When BN (F-43m) is measured, a = 3.615 Å (zinc blende, high-pressure form). B3LYP predicts that BN (space group F-43m) has a lattice constant a of 3.617 Å.
Measurements on RuSe2 (Pa-3) find a = 5.93 Å (C2 (pyrite type), diffraction). rev-vdW-DF2 predicts that cubic RuSe2 has a lattice constant a of 5.978 Å.
In the lab, Fe3Pt (Pm-3m) shows a = 3.72 Å. HSE06+D3 gives L12 Fe3Pt (space group Pm-3m) a lattice constant a of 3.734 Å.
In experiments on MnBr2 (P-3m1), a = 3.869 Å (CdI2 type). GGA-PBEsol gives MnBr2 (space group P-3m1) a lattice constant a of 3.783 Å and a lattice constant c of 6.512 Å.
In experiments on RhGa3 (P42/mnm), a = 6.481, c = 6.527 Å (powder XRD). MS2 gives RhGa3 (space group P42/mnm, tetragonal) a lattice constant a of 6.461 Å and a lattice constant c of 6.557 Å.
In experiments on AgBiP2Se6 (R-3), a = 6.644, c = 39.636 Å (powder X-ray diffraction). vdW-DF-cx predicts that AgBiP2Se6 (space group R-3, rhombohedral) has a lattice constant a of 6.635 Å and a lattice constant c of 39.198 Å.
In the lab, TiPd (Pmma) shows a = 4.55 Å (powder, X-ray diffraction, on the paper's own axes). GGA-PBE predicts that B19 TiPd (space group Pmma) has a lattice constant a of 4.591 Å, a lattice constant b of 2.799 Å and a lattice constant c of 4.900 Å.
As measured, PdSe2 (Pbca) has a = 5.72, b = 5.8, c = 7.67 Å (diffraction, on the paper's own axes). r²SCAN+rVV10 gives orthorhombic PdSe2 (space group Pbca, orthorhombic) a lattice constant a of 5.772 Å, a lattice constant b of 5.898 Å and a lattice constant c of 7.707 Å.
Experimentally, Ca2N (R-3m) has a = 3.62 Å. rVV10 predicts that Ca2N (space group R-3m, rhombohedral) has a lattice constant a of 3.603 Å and a lattice constant c of 19.004 Å.
Measurements on LiBO2 (P21/c) find a = 5.853, b = 4.346 Å (monoclinic, infinite BO2 chains, single crystal, P2_1/c setting, single-crystal XRD, on the paper's own axes). GGA-PBE gives LiBO2 (space group P21/c) a lattice constant a of 5.683 Å, a lattice constant b of 4.394 Å, a lattice constant c of 6.706 Å and a cell angle β of 109.18 degrees.
Experimentally, LiH (Fm-3m) has a = 4.083 Å (NaCl type, 298 K, 7Li isotope, x-ray diffraction). r²SCAN predicts that LiH (space group Fm-3m, cubic) has a lattice constant a of 4.011 Å.
Experimentally, Rb2CuVS4 (Fddd) has a = 5.448, b = 13.31, c = 23.431 Å (293 K, diffraction, on the paper's own axes). optB88-vdW predicts that Rb2CuVS4 (space group Fddd) has a lattice constant a of 5.448 Å, a lattice constant b of 13.255 Å and a lattice constant c of 23.239 Å.
Experiment gives CrP4 (C2/c) a = 5.191, b = 10.76, c = 5.771 Å (on the paper's own axes). GGA-PBEsol gives CrP4 (space group C2/c, monoclinic) a lattice constant a of 5.148 Å, a lattice constant b of 10.646 Å, a lattice constant c of 5.623 Å and a cell angle β of 110.13 degrees.
As measured, Zr3Al (Pm-3m) has a = 4.372 Å (Cu3Au type). r²SCAN0 gives L12 Zr3Al a lattice constant a of 4.368 Å.
In experiments on LuC2 (I4/mmm), a = 3.563, c = 5.964 Å (CaC2 type, 297 K, neutron diffraction). vdW-DF-cx gives CaC2-type LuC2 a lattice constant a of 3.523 Å and a lattice constant c of 6.014 Å.
In experiments on YbCl2 (Pbca), a = 6.7, b = 13.18, c = 6.96 Å (diffraction, on the paper's own axes). HSEsol predicts that YbCl2 (space group Pbca, orthorhombic) has a lattice constant a of 6.640 Å, a lattice constant b of 13.021 Å and a lattice constant c of 6.880 Å.
In experiments on Pb7Bi4Se13 (C2/m), a = 13.991, b = 4.262, c = 23.432 Å (300 K, on the paper's own axes). SCAN predicts that Pb7Bi4Se13 (space group C2/m, monoclinic) has a lattice constant a of 14.162 Å, a lattice constant b of 4.240 Å, a lattice constant c of 23.780 Å and a cell angle β of 96.79 degrees.
As measured, Sb2Se3 (Pnma) has a = 11.775, b = 3.975, c = 11.626 Å (orthorhombic, 300 K, Pnma setting, powder XRD, on the paper's own axes). RPBE gives orthorhombic Sb2Se3 (remark: it relaxed far from the starting structure) a lattice constant a of 17.142 Å, a lattice constant b of 4.072 Å and a lattice constant c of 11.322 Å.
Measurements on ErFeO3 (Pnma) find a = 5.252, b = 5.576, c = 7.579 Å (orthorhombic distorted perovskite, Pbnm setting, diffraction, on the paper's own axes). r²SCAN0 gives ErFeO3 (space group Pnma) a lattice constant a of 5.536 Å, a lattice constant b of 7.540 Å and a lattice constant c of 5.206 Å.
In the lab, InSb (F-43m) shows a = 6.49 Å (zincblende, 298 K). PBE+D3 predicts that InSb has a lattice constant a of 6.544 Å.
In the lab, K3B6O10Br (R3m) shows a = 10.115, c = 8.859 Å (single crystal). LDA predicts that K3B6O10Br (space group R3m, rhombohedral) has a lattice constant a of 9.977 Å and a lattice constant c of 8.683 Å.
Measurements on ZrIr (Pm-3m) find a = 3.318 Å (B2). vdW-DF3-opt2 predicts that ZrIr (space group Pm-3m, cubic) has a lattice constant a of 3.285 Å.
Experiment gives CsGeI3 (R3m) a = 8.358, c = 10.61 Å (293 K, diffraction). BLYP predicts that rhombohedral CsGeI3 (remark: it relaxed far from the starting structure) has a lattice constant a of 8.781 Å and a lattice constant c of 12.987 Å.
In experiments on Ba2CoWO6 (Fm-3m), a = 8.103 Å (diffraction). LDA gives double perovskite Ba2CoWO6 a lattice constant a of 7.928 Å.
When RhSe2 (Pa-3) is measured, a = 6.002 Å (pyrite). LDA gives pyrite-type RhSe2 a lattice constant a of 5.948 Å.
As measured, CsNO3 (P31) has a = 10.95, c = 7.716 Å (II (trigonal), 298 K). vdW-DF3-opt2 gives phase II CsNO3 a lattice constant a of 10.766 Å and a lattice constant c of 7.637 Å.
RPBE gives Cs3Nb2AsSe11 (space group Cc, monoclinic) a lattice constant a of 16.120 Å, a lattice constant b of 15.184 Å, a lattice constant c of 10.955 Å and a cell angle β of 95.41 degrees.
As measured, Na2Mg(CO3)2 (R-3) has a = 4.939, c = 16.382 Å (single crystal, synchrotron single-crystal XRD). optB86b-vdW predicts that Na2Mg(CO3)2 (space group R-3, rhombohedral) has a lattice constant a of 4.954 Å and a lattice constant c of 16.299 Å.
In the lab, ZrCoSb (F-43m) shows a = 6.068 Å (MgAgAs type (half-Heusler)). rev-vdW-DF2 predicts that half-Heusler ZrCoSb has a lattice constant a of 6.066 Å.
In the lab, LuNi2B2C (I4/mmm) shows a = 3.464, c = 10.631 Å (diffraction). rev-vdW-DF2 gives LuNi2B2C (space group I4/mmm, tetragonal) a lattice constant a of 3.455 Å and a lattice constant c of 10.520 Å.
Measurements on Nb2CAs (P63/mmc) find a = 3.31, c = 11.9 Å (MAX phase). r²SCAN0 predicts that Nb2CAs MAX phase has a lattice constant a of 3.322 Å and a lattice constant c of 11.791 Å.
As measured, CrSb2 (Pnnm) has a = 6.027, b = 6.874, c = 3.272 Å (diffraction, on the paper's own axes). vdW-DF-cx gives marcasite-type CrSb2 a lattice constant a of 5.983 Å, a lattice constant b of 6.826 Å and a lattice constant c of 3.265 Å.